Simulation summary

| compound | symmetry | system | theory | volume [Å³ per atom] | experimental value |
|---|---|---|---|---|---|
| GaBSi₄As₂ | I4̄ | - | PBEsol | 18.7 | - |
| Ta-V-Cr compound Ta₅VCr₂ | I4/mmm | +1.5% biaxial strain in the (110) plane | r2SCAN | 16.0 | - |
| lead telluride PbTe | P6₃/mmc | -1% uniaxial strain along [0001] | MACE-MPA-0 (machine-learned potential) | 35.7 | unstrained PbTe (Fm-3m): volume 33.90 Å³/atom (diffraction) |
| MoCrSi₃C₅ | R3m | - | SevenNet-l3i5 (machine-learned potential) | 11.0 | - |
| Sn₆Ge₅Si₅ | P3m1 | +2% biaxial strain in the (0001) plane | PBEsol | 26.9 | - |
| Rb2CdGeO4 | I-4 | - | MACE-MPA-0 (machine-learned potential) | 18.9 | - |
| Mo₂Hf₃C₂N₃ | R3m | at 2.5 GPa | PBEsol | 11.0 | - |
| Pd-Ni-Sn compound PdNiSn₂ | P4mm | +1.5% biaxial strain in the (001) plane | r2SCAN | 18.4 | - |
| Ni₂CaGeSi | P4/nmm | - | r²SCAN+rVV10 | 15.4 | - |
| PdRb₂SSe | C2/m | C2/m order with 50% unlike pairs | HSE06 | 28.2 | - |
| magnesium zinc oxide MgZnO₂ | P3m1 | -3% uniaxial strain along [11-20] | PBEsol | 11.7 | - |
| Sc₆As₄TeS | C2/m | +2% uniaxial strain along [001] | PBEsol | 20.3 | - |
| Ag-Cu compound AgCu₇ | P6̄m2 | - | GFN1-xTB (tight binding) | 16.0 | - |
| 6H-ZnS | - | -1% biaxial strain in the (10-10) plane | PBEsol | 19.0 | unstrained ZnS (16-layer polytype, P63mc): volume 19.78 Å³/atom (diffraction) |
| C₁₆H₆Cl₂N₄ | P2₁/c | - | PET-OMAD-S+D3(BJ) (machine-learned potential) | 10.8 | volume 11.69 Å³/atom (296 K, diffraction) |
| Co8Mn3AlGa4 | Pm-3m | - | PBEsol | 11.2 | - |